Calculated properties

crystal & space group & system & lab value & method & remark & result \\
\hline
BaGa$_2$SiSe$_6$ & P1 & - & - & DD-RSH-CAM with spin-orbit coupling & - & offset of the lowest direct gap above the band gap calculated with DD-RSH-CAM 0.22 eV \\
Pd-Zn-Bi compound Pd$_{12}$ZnBi$_3$ & P4/mmm & (114) facet & - & r2SCAN meta-GGA & - & adsorption energy E$_{ads}$ of C at the r2SCAN level 2.454 eV \\
copper tantalum oxide Cu$_2$Ta$_4$O$_{11}$ & C2/c & - & - & r2SCAN meta-GGA & - & ρ 8.18 g/cm³; signed distance to the hull of all other phases (positive above) 34 meV per atom; cohesive energy 6.77 eV/atom \\
(011)-oriented HfSbTe surface & Immm & - & - & r2SCAN+rVV10 & - & surface energy 0.68 J/m^2 \\
Ba2MgSi2O7 & P-421m & - & - & r2SCAN+rVV10, without spin-orbit coupling, averaged at 300 K, over all directions & - & average hole effective mass 9.09 m_e \\
Ag$_{16}$Zn$_8$FeSn$_7$Te$_8$S$_{24}$ & Cm & - & - & r2SCAN+rVV10 & the magnetic order is undecided & maximum on-site magnetic moment 3.50 μB; saturation magnetisation μ_0M_s 0.03 T; abs(P(E$_F$)) 43 %; energy change from FM to the most stable non-FM ordering 1 meV per magnetic atom \\
layered perovskite Ca$_3$Ti$_2$O$_7$ & - & - & band gap = 3.94 eV (single crystal, 300 K, optical absorption) & HSE06 hybrid DFT & - & calculated VBM–CBM gap 4.08 eV \\
lutetium bismuth hafnium oxide Lu$_7$Bi$_8$HfO$_{32}$ & I4 & - & - & r2SCAN meta-GGA & - & enthalpy of formation -2.20 eV/atom \\